First-principles data

VFe4Co in P4/mmm by r²SCAN -> density ρ 7.78 g/cm^3, decomposition energy ΔEd (compound minus competing phases) 20 meV per atom, cohesive energy per atom 4.81 eV per atom, total density of states (TDOS) at EF 0.50 per eV per atom
Ag2InAlO4 in P2/m by HSE -> calculated smallest direct band-gap energy Eg,dir 2.24 eV
V6CoIr in Pm-3, (110) surface plane by r²SCAN -> work function φ 4.21 eV
Rb2MgMoO2(PO4)2 in P1 by HSE -> calculated smallest direct band-gap energy Eg,dir 3.75 eV
Pd2TlPb3 in Fmm2, (131) surface by r²SCAN -> γ_surf 0.51 J/m²
Ag2MgSnTe4 in I-42m by derived from HSE06, and from the study of doping limits (r²SCAN, against HSE06's band edges) -> energy difference between the n-type and p-type doping limits 0.44 eV
scandium sesquiselenide in Fddd, substitutional Na impurity at the Sc site by a hydrogen-like model (on r²SCAN's band mass) (remark: a hydrogen-like estimate) -> energy of the defect's acceptor level (E_VBM = 0) 0.01 eV, deepest defect level measured from the nearest band edge 0.06 eV
Zn2FeGaTi2(PO4)6 in R3 by r²SCAN+U -> heat of formation -2.50 eV per atom
Ta2V3Si in P63/mmc, (11-20) surface by r²SCAN -> work function φ 3.72 eV
Hf2AlN MAX phase in P63/mmc, dilute C solute by GGA-PBEsol -> enthalpy of solution of C substituting for N -1.87 eV, ΔH_sol(C on N site) at saturation -0.05 eV, misfit volume of substitutional carbon on the nitrogen sublattice 1.9 Å3
ZnMnCr4S8 in F-43m by r²SCAN -> magnetization M 0.50 Bohr magnetons per atom
LiRh2As in Fm-3m, (100) surface by r²SCAN -> γ_surf 1.24 J/m²
hexagonal Ga2S3 in P61 by the study of doping limits (r²SCAN, against HSE06's band edges) -> n-type doping limit below the CBM 0.20 eV, lowest Fermi level attainable by p-type doping, referenced to the VBM 0.26 eV, larger of the n-type and p-type doping limits 0.26 eV
C40 chromium disilicide in P6_222 by r²SCAN -> incompressibility 216 GPa [lab value: bulk modulus 172 GPa (single crystal)]
Y6Ir5 in Immm by r²SCAN -> magnetization M 0.00 Bohr magnetons per atom
Ba5Nb4O15 in P-3m1 by G0W0@r²SCAN (with r²SCAN's spin-orbit coupling added) -> calculated energy of the minimum direct gap above Eg in G₀W₀ with SO coupling 0.00 eV
Ni3PdGe4 in P2_1/m by r²SCAN -> calculated band gap Eg 0.00 eV
Ti4Ni2P3 in Amm2 by GGA-PBEsol -> incompressibility 194 GPa
Sc4V2O9 in P-3c1 by r²SCAN -> density ρ 4.23 g/cm^3, decomposition energy ΔEd (compound minus competing phases) 55 meV per atom, cohesive energy per atom 6.80 eV per atom
Cs2NaAsBr6 in Fm-3m by G0W0 with spin-orbit coupling -> calculated band gap Eg 4.12 eV
Ag24P36H in C2/m by r²SCAN -> heat of formation -0.01 eV per atom
Y4Se3S in R-3m by r²SCAN -> volume per atom 23.3 A^3/atom
SrEu2Zn in P4/mmm by r²SCAN+rVV10 -> heat of formation -0.12 eV per atom
CaO3 in Aea2, substitutional Na impurity at the Ca site by the study of a defect (r²SCAN, against HSE06's band edges, with one trapped carrier's self-interaction removed) -> mid-gap defect formation energy in the most favourable chemical-potential limit -1.06 eV, mid-gap defect formation energy minimised over sites and allowed chemical potentials -1.06 eV